formula & symmetry & system & method & remark & result & experiment \\
\hline
Al$_3$PAs$_2$ & Imm2 & (001)-plane biaxial strain: +1.5% & r²SCAN & - & cell parameter a 4.026 Å; b lattice parameter 12.07 Å; unit-cell parameter c 5.522 Å; ρ 3.239 g/cm^3; nearest-neighbor distance averaged over all atoms 2.413 Å; distance from phosphorus to the closest atom in its first coordination shell 2.385 Å & - \\
NaCd$_2$AlSe$_4$ & I$\bar{4}$ & under 2 GPa & r²SCAN & - & cell parameter a 5.901 Å; unit-cell parameter c 12.22 Å; ρ 4.610 g/cm^3; nearest-neighbor distance averaged over all atoms 2.485 Å; average distance from the Na site to its 4 nearest neighbors 2.709 Å & - \\
Sc$_4$RuCo & I422 & - & r²SCAN & - & cell parameter a 6.311 Å; unit-cell parameter c 5.774 Å; ρ 4.907 g/cm^3; nearest-neighbor distance averaged over all atoms 2.732 Å & - \\
BIBO (BiB$_3$O$_6$) & - & - & r²SCAN & doubtful: two programs disagree under PBEsol & cell parameter a 7.130 Å; b lattice parameter 5.031 Å & a = 7.12, b = 4.995, c = 6.508 Å (four-circle X-ray diffraction, on the paper's own axes) \\
CsK2ScP2O8 & P-3m1 & +1.2% uniaxial strain along [11-20] & r²SCAN & - & cell parameter a 5.515 Å; unit-cell parameter c 7.817 Å; ρ 3.572 g/cm^3; nearest-neighbor distance averaged over all atoms 1.862 Å; distance from scandium to the closest atom in its first coordination shell 2.091 Å; largest Sc–ligand distance in the first coordination shell 2.109 Å & unstrained CsK2ScP2O8 (glaserite type, P-3m1): a = 5.484, c = 7.916 Å \\
W2C & P-31m & - & r²SCAN & - & cell parameter a 5.230 Å; unit-cell parameter c 4.737 Å; ρ 16.86 g/cm^3; nearest-neighbor distance averaged over all atoms 2.101 Å & a = 5.184, c = 4.721 Å (ε-Fe2N type, powder, quenched from 2370-2670 K, neutron diffraction); W2C (β): density 17.2 g/cm³ \\
CaMg$_2$Bi$_2$ & P$\bar{3}$m1 & - & r²SCAN & - & cell parameter a 4.747 Å; unit-cell parameter c 7.704 Å; ρ 5.595 g/cm^3; nearest-neighbor distance averaged over all atoms 2.996 Å; distance from bismuth to the closest atom in its first coordination shell 2.915 Å; largest Bi–ligand distance in the first coordination shell 3.318 Å & a = 4.73, c = 7.68 Å (Al2CaSi2 type, X-ray diffraction), density 5.8 g/cm³ (Al2CaSi2 type, direct density measurement) \\
Bi3SbS4Br4 & P1 & - & r2SCAN+D3(BJ) & - & cell parameter a 6.364 Å; b lattice parameter 7.317 Å; unit-cell parameter c 7.979 Å; ρ 5.936 g/cm^3; nearest-neighbor distance averaged over all atoms 2.710 Å; distance from antimony to the closest atom in its first coordination shell 2.474 Å & - \\
AuAlS$_2$ & R$\bar{3}$m & - & r²SCAN & - & cell parameter a 3.541 Å; unit-cell parameter c 21.43 Å; ρ 6.168 g/cm^3; nearest-neighbor distance averaged over all atoms 2.327 Å & - \\
GeSi$_4$ & R$\bar{3}$m & - & r²SCAN & - & cell parameter a 3.878 Å; unit-cell parameter c 47.48 Å; ρ 2.980 g/cm^3; nearest-neighbor distance averaged over all atoms 2.363 Å & - \\
CsCdP & P-6m2 & - & HSE & - & cell parameter a 4.436 Å; unit-cell parameter c 5.802 Å; ρ 4.639 g/cm^3; nearest-neighbor distance averaged over all atoms 2.998 Å & - \\
Nb$_{10}$CoRh & C2/m & - & GGA-PBEsol & - & cell parameter a 9.076 Å; b lattice parameter 6.476 Å; unit-cell parameter c 7.110 Å; ρ 9.145 g/cm^3; nearest-neighbor distance averaged over all atoms 2.727 Å; β angle of the conventional unit cell 108.6 degrees & - \\
Hg$_4$Se$_3$S & Amm2 & ε_[010] = -4.5%, uniaxial & r²SCAN & - & cell parameter a 4.413 Å; b lattice parameter 10.16 Å; unit-cell parameter c 10.60 Å; ρ 7.490 g/cm^3; nearest-neighbor distance averaged over all atoms 2.595 Å; distance from sulfur to the closest atom in its first coordination shell 2.548 Å & - \\
SnSe & P3m1 & - & r2SCAN+rVV10 & - & cell parameter a 3.921 Å; unit-cell parameter c 4.585 Å; ρ 5.378 g/cm^3; nearest-neighbor distance averaged over all atoms 2.744 Å; distance from tin to the closest atom in its first coordination shell 2.744 Å; largest Sn–ligand distance in the first coordination shell 2.744 Å & SnSe (Pnma): density 6.179 g/cm³ (273 K) \\
NaCl-type ScS & - & - & r²SCAN & - & cell parameter a 5.208 Å; ρ 3.621 g/cm^3; nearest-neighbor distance averaged over all atoms 2.604 Å; distance from scandium to the closest atom in its first coordination shell 2.604 Å; largest Sc–ligand distance in the first coordination shell 2.604 Å & a = 5.199 Å (NaCl type, 298 K), density 3.66 g/cm³ (x-ray) \\
HfTiSi & P4/nmm & - & r²SCAN & - & cell parameter a 3.760 Å; unit-cell parameter c 7.260 Å; ρ 8.232 g/cm^3; nearest-neighbor distance averaged over all atoms 2.692 Å; distance from hafnium to the closest atom in its first coordination shell 2.753 Å; largest Hf–ligand distance in the first coordination shell 2.772 Å & - \\
cubic GaAs & - & ε_[111] = +1.2%, uniaxial & r²SCAN & - & cell parameter a 5.682 Å; ρ 5.237 g/cm^3; nearest-neighbor distance averaged over all atoms 2.457 Å; distance from arsenic to the closest atom in its first coordination shell 2.457 Å; largest As–ligand distance in the first coordination shell 2.472 Å; average Poisson strain -0.201 % & unstrained GaAs (zincblende, F-43m): a = 5.653 Å (300 K), density 5.317 g/cm³ \\
SrCa3S4 & P4/mmm & - & HSE & - & cell parameter a 4.103 Å; unit-cell parameter c 11.57 Å; ρ 2.865 g/cm^3; nearest-neighbor distance averaged over all atoms 2.848 Å & - \\
Ga$_4$P$_3$As & P3m1 & - & r²SCAN & - & cell parameter a 3.880 Å; unit-cell parameter c 12.80 Å; ρ 4.447 g/cm^3; nearest-neighbor distance averaged over all atoms 2.375 Å; distance from phosphorus to the closest atom in its first coordination shell 2.365 Å; largest P–ligand distance in the first coordination shell 2.374 Å & - \\
RbNa$_2$SbO$_4$ & I$\bar{4}$2m & - & r²SCAN & - & cell parameter a 5.951 Å; unit-cell parameter c 7.658 Å; ρ 3.884 g/cm^3; nearest-neighbor distance averaged over all atoms 2.121 Å & - \\
LaPtGa$_3$ & Fmm2 & - & GGA-PBEsol & - & cell parameter a 6.119 Å; b lattice parameter 6.131 Å; unit-cell parameter c 10.45 Å; ρ 9.202 g/cm^3; nearest-neighbor distance averaged over all atoms 2.618 Å; average distance d$_{avg}$ from Pt to the 5 nearest atoms 2.484 Å & - \\
rhombohedral Bi$_2$Se$_3$ & R$\bar{3}$m & ε_[0001] = -4.5%, uniaxial & r2SCAN+D3(BJ) & - & cell parameter a 4.184 Å; unit-cell parameter c 27.95 Å; ρ 7.697 g/cm^3; nearest-neighbor distance averaged over all atoms 2.895 Å; distance from bismuth to the closest atom in its first coordination shell 2.853 Å; largest Bi–ligand distance in the first coordination shell 3.065 Å & unstrained Bi2Se3 (hexagonal, R-3m): density 7.5 g/cm³ (298 K); unstrained Bi2Se3 (rhombohedral tetradymite-type, R-3m): a = 4.136, c = 28.615 Å (hexagonal setting) \\
Na$_2$TiTeO$_6$ & R3 & (0001)-plane biaxial strain: -1.6% & HSE & - & cell parameter a 5.130 Å; unit-cell parameter c 15.99 Å; ρ 4.339 g/cm^3; nearest-neighbor distance averaged over all atoms 1.978 Å; distance from titanium to the closest atom in its first coordination shell 1.904 Å; largest Ti–ligand distance in the first coordination shell 2.010 Å & - \\
MgCd$_4$Se$_5$ & I$\bar{4}$ & - & HSE & - & cell parameter a 9.652 Å; unit-cell parameter c 6.105 Å; ρ 5.074 g/cm^3; nearest-neighbor distance averaged over all atoms 2.619 Å & - \\
Zr$_3$Au$_3$Cu$_2$ & P$\bar{6}$2m & - & GGA-PBEsol & - & cell parameter a 6.858 Å; unit-cell parameter c 3.447 Å; ρ 11.73 g/cm^3; nearest-neighbor distance averaged over all atoms 2.660 Å & - \\
HfZrS4 & P-3m1 & +1.5% biaxial strain in the (0001) plane & r2SCAN+D3(BJ) & - & cell parameter a 3.699 Å; unit-cell parameter c 11.62 Å; ρ 4.798 g/cm^3; nearest-neighbor distance averaged over all atoms 2.560 Å; distance from sulfur to the closest atom in its first coordination shell 2.552 Å; largest S–ligand distance in the first coordination shell 2.569 Å & - \\
Pt3CuAl2 & P3m1 & - & r²SCAN & - & cell parameter a 2.833 Å; unit-cell parameter c 12.66 Å; ρ 13.26 g/cm^3; nearest-neighbor distance averaged over all atoms 2.554 Å; distance from copper to the closest atom in its first coordination shell 2.616 Å; largest Cu–ligand distance in the first coordination shell 2.833 Å & - \\
Ta4WMo & P4/mmm & - & r²SCAN & - & cell parameter a 3.237 Å; unit-cell parameter c 9.840 Å; ρ 16.17 g/cm^3; nearest-neighbor distance averaged over all atoms 2.776 Å & - \\
Mg$_2$BeS$_3$ & Cc & - & HSE & - & cell parameter a 6.570 Å; b lattice parameter 11.55 Å; unit-cell parameter c 6.497 Å; ρ 2.180 g/cm^3; nearest-neighbor distance averaged over all atoms 2.228 Å; β angle of the conventional unit cell 108.0 degrees & - \\
InGaSSe & Cm & - & rVV10 & - & cell parameter a 16.33 Å; b lattice parameter 3.871 Å; unit-cell parameter c 6.744 Å; ρ 4.651 g/cm^3; nearest-neighbor distance averaged over all atoms 2.482 Å; β angle of the conventional unit cell 97.96 degrees & - \\
Rb$_2$SeBr$_4$ & I4/mmm & (110)-plane biaxial strain: -1% & r²SCAN & - & cell parameter a 7.682 Å; unit-cell parameter c 9.014 Å; ρ 3.556 g/cm^3; nearest-neighbor distance averaged over all atoms 2.875 Å; distance from selenium to the closest atom in its first coordination shell 2.619 Å; largest Se–ligand distance in the first coordination shell 2.620 Å & - \\
ScPd$_4$ZnGa$_2$ & P4/mmm & - & r²SCAN & doubtful: the k-mesh, or the interpolation on it, may be too coarse & cell parameter a 4.383 Å; unit-cell parameter c 6.272 Å & - \\